DFT results

## silicon(IV) oxide in P6_322, V_O⁰ (site 2 of 2), oxygen-rich, 36 atoms/cell
PBEsol results
remark: doubtful: the cell's symmetry or starting geometry may have kept it from a lower structure
ΔEf: 5.4 eV

## Sb2SeSI2 in Pmc2_1
SevenNet-0+D3(BJ) (machine-learned potential) results
GH: 8.05 GPa
Young's modulus (Voigt–Reuss–Hill average): 21.34 GPa
highest zone-center phonon frequency of the computed cell: 257.5 cm^-1
energy of mixing ΔE_mix (reference states: SbSeI and SbSI, both in space group Pnma): 4.374 meV atom⁻¹
Hill-averaged Poisson ratio: 0.326

## ordered Cd0.5Zn0.5S(11-20) surface in R3m, film thickness 4.0 Å
HSE03 results
ionization potential (IP): 6.6 eV

## ordered Sn0.125Si0.375Ge0.5 in Pmm2, V_Si⁰ (site 2 of 2), cell size N_atoms = 32
PBE0 results
theoretical highest occupied to lowest unoccupied eigenvalue gap: 0.000 eV
total spin magnetic moment of the cell: 0.000 μ_B
maximum local spin moment: 0.000 μ_B

## BeZn2S2Se(010) surface in Imm2, film thickness 22.2 Å
PBEsol results
γ_surf: 0.6 J/m^2

## ordered WS0.75Se1.25 in P3m1
PBE+D3(BJ) results
theoretical largest spacing between adjacent energy levels near the Fermi level: 0.770 eV
theoretical highest occupied to lowest unoccupied eigenvalue gap: 0.770 eV

## ordered SnS1.25Se0.75 in R3m, Al_Sn (next to 3 S and 3 Se), 1 out of 8
BLYP results
theoretical largest spacing between adjacent energy levels near the Fermi level: 0.501 eV
theoretical highest occupied to lowest unoccupied eigenvalue gap: 0.000 eV
observed: undoped SnS1.25Se0.75 (alloy, P-3m1): optical gap = 1.71 eV (300 K, piezoreflectance)

## ordered In0.5Sc0.5N(010) surface in Cm, film thickness 8.9 Å
PBE0 results
theoretical energy band gap: 2.9 eV

## SnReS4 in P-6m2
PBE+D3(BJ) results
lattice constant a: 3.414 Å
c-axis length: 11.67 Å

## ThGeSe in I4/mmm, V_Se⁰, 30-atom simulation cell, with respect to the elemental phases
LAK results
remark: doubtful: it includes the strain energy of another functional's geometry
ΔEf: 4.1 eV

## dipotassium hexafluorotitanate in P-3m1
r2SCAN results
volume: 14 A^3/atom
observed: volume = 14.63 Å³/atom (diffraction)

## epsilon-FeSi-type nickel monosilicide(001) surface, film thickness 4.5 Å
PBE results
density of states N(E) averaged over approximately EF ± 0.2 eV: 0.348 states/eV per atom

## CuGaPCl in R3m
PBE results
ΔEf: -0.4 eV/atom

## Sn3SSe5 in Cm, two-dimensional (2D) nanosheet, number of layers: 2
LDA results
remark: doubtful
average electron effective mass: 0.30 m₀

## ordered MoS1.5Se0.5 in P3m1, V_S⁰ (site 3 of 3), cell size N_atoms = 24
LDA results
theoretical highest occupied to lowest unoccupied eigenvalue gap: 0.000 eV

## Sn3SiO8 in Cmmm, neutral Sn vacancy (site 2 of 2), 24-atom cell, from the pure elements
PBEsol results
remark: doubtful: it includes the strain energy of another functional's geometry
ΔEf: 10.3 eV